Simulation summary

rev-vdW-DF2 predicts that monoclinic RuW2N3 [Cm] has an electronic DOS in a window of about ±0.2 eV centered on the Fermi energy of 0.302 states/eV per atom.

DFT-r2SCAN gives PbCrF6 [R-3] a V/N of 14.8 Å³/atom.

DFT-PBEsol gives monoclinic Au6Bi3Te2Se [Cm] a formation enthalpy of -0.05 eV per atom.

r2SCAN+D3(BJ)+SOC predicts that 1T-VTe2 [P-3m1] has an electronic DOS in a window of about ±0.2 eV centered on the Fermi energy of 0.738 states/eV per atom, a max. atomic spin moment ms of 1.605 μB and a largest single-atom μ_orb (magnitude) of 0.049 μB.

DFT-r2SCAN predicts that monoclinic ordered Ge0.8Sn0.2 [C2/m] has an electronic DOS in a window of about ±0.2 eV centered on the Fermi energy of 0.014 states/eV per atom.

DFT-r2SCAN gives trigonal Sn4Ge7Si [P3m1] ((0001)-plane biaxial strain: -1%) an electronic DOS in a window of about ±0.4 eV centered on the Fermi energy of 0.145 states/eV per atom, an energy difference ΔE with respect to the unstrained lattice of 2.103 meV atom⁻¹ and an avg. in-plane stress (+ = tension) of -1.340 GPa.

PET-OMat-S+D3(BJ) (machine-learned potential) gives trigonal Ga5AlSb6 [P31m] a formation enthalpy of -0.08 eV per atom.

DFT-HSE06 gives C15 TiCo2 [Fd-3m] a min. optical phonon freq. at Γ (imag. as negative) of -77.60 1/cm.

DFT-HSE06 predicts that orthorhombic SrPd2As2 [Fmmm] has an electronic DOS in a window of about ±0.4 eV centered on the Fermi energy of 0.324 states/eV per atom.

DFT-PBEsol predicts that rhombohedral Be2CdZn2S5 [R3m] (at the lattice parameters of Be2CdZn2Se5) has a min. optical phonon freq. at Γ (imag. as negative) of 44.87 1/cm, a direction-averaged optical dielectric constant of 5.873, a long-wavelength index of refraction (isotropic average) of 2.424 and a birefringence (ne − no) of 0.056.

DFT-PBEsol gives orthorhombic Sr2ZnO3 [Immm] (remark: doubtful: two programs disagree under PBEsol) an electron effective mass of 0.61 m_e.

vdW-DF-cx predicts that PdSn2 [Fm-3m] (remark: doubtful) has an electronic DOS in a window of about ±0.4 eV centered on the Fermi energy of 0.401 states/eV per atom.

SevenNet-l3i5 (machine-learned potential) gives trigonal HfNbV2N4 [P3m1] (remark: doubtful: it relaxed to a cell whose proportions differ from the given one's by over 8%) a G_VRH of 59.13 GPa, a VRH Young's modulus of 166.7 GPa, an elastic stiffness c11 of 449.6 GPa, an elastic stiffness c12 of 199.4 GPa, an elastic stiffness c13 of 226.2 GPa and an elastic stiffness c33 of 595.9 GPa.

DFT-r2SCAN predicts that orthorhombic In5N2PAs2 [Imm2] has a V/N of 21.9 Å³/atom.

r2SCAN+D3(BJ) gives Au2AsPS8 [C2] a min. optical phonon freq. at Γ (imag. as negative) of 69.49 1/cm.

OFR2 predicts that InAlGa2PSb3 [Cm] has a V/N of 27.6 Å³/atom.

DFT-PBEsol predicts that tetragonal Hf2Ge [I4/mcm] (+3% [100] uniaxial strain) has a V/N of 19.1 Å³/atom.

Experiment gives NaBeSb (P63/mmc) a volume of 23.10 Å³/atom (diffraction). r2SCANh predicts that tetragonal NaBeSb [P4/nmm] has a V/N of 21.2 Å³/atom.

When BaN2 (C2/c) is measured, the volume is 18.37 Å³/atom (295 K, diffraction). MS-B86bl gives tetragonal barium pernitride [I4/mmm] a V/N of 18.9 Å³/atom.

DFT-r2SCAN predicts that trigonal GaB2P3 [P3m1] (P = 4 GPa) has a change in cell volume of -2.918 %.

DFT-PBEsol predicts that tetragonal SrPt2ZnCd [I-4m2] (at the lattice parameters of SrPt2ZnIn) has a ρλ along the c-axis of 11.49 10⁻¹⁶ Ω m².

HISS predicts that orthorhombic Ca3SeSi2C [Cmmm] has an electronic DOS in a window of about ±0.4 eV centered on the Fermi energy of 0.126 states/eV per atom and a highest Γ-point phonon frequency of the simulation cell of 1081 1/cm.

HISS gives cubic LiPdAl2 [Fm-3m] a calculated E_gap of 0.00 eV.

DFT (LDA) predicts that tetragonal ZrSi3C4 [P-4m2] (remark: doubtful) has a mh* (harmonic average over directions) of 0.735 m_e.

DFT-r2SCAN gives tetragonal ZrAlC2 [P4/mmm] an electronic DOS in a window of about ±0.2 eV centered on the Fermi energy of 0.591 states/eV per atom and an average Fermi velocity of 4.705 10⁵ m/s.

MACE-MPA-0 (machine-learned potential) gives monoclinic NiAuBi3 [P2_1/m] (remark: without LO-TO splitting) an ω_max(Γ) of 174 1/cm.

MS2 gives trigonal ScCu2GaO4 [P-3m1] (P = 12 GPa) a calculated E_gap of 1.33 eV.

DFT (LDA) gives orthorhombic Ca2Y2AgAuTe6 [Amm2] (remark: doubtful: it includes the strain energy of another functional's geometry) a formation enthalpy of -1.14 eV per atom.

PBEsol on HSE06 bands with spin–orbit coupling predicts that monoclinic ScInAl2N4 [C2/m] ((001)-plane biaxial strain: +1%) has a directionally averaged electron mobility at room temperature of 163.8 cm²/(V s), a mean μe in the strained plane at room temperature of 210.0 cm²/(V s) and an electron mobility perpendicular to the strained plane at room temperature of 71.36 cm²/(V s).

DFT-HSE06 gives monoclinic Ge4S2SeTe [Cm] (P = 1.5 GPa) a calculated E_gap of 0.43 eV.

r2SCAN+D4 gives B2 potassium hydride ((001)-plane biaxial strain: -2.4%) a total (electronic + ionic) dielectric constant of 8.6.

DFT-r2SCAN gives Cu2ZnO4 [I41/amd] a min. optical phonon freq. at Γ (imag. as negative) of 89.34 1/cm, a Tr(κL)/3 at room temperature of 23.43 W m⁻¹ K⁻¹, a lattice thermal conductivity κ⊥ (normal to c) at room temperature of 32.01 W m⁻¹ K⁻¹, a c-axis lattice thermal conductivity at room temperature of 6.276 W m⁻¹ K⁻¹ and a mean phonon thermal conductivity κph at room temperature, excluding phonon-isotope scattering of 24.33 W m⁻¹ K⁻¹.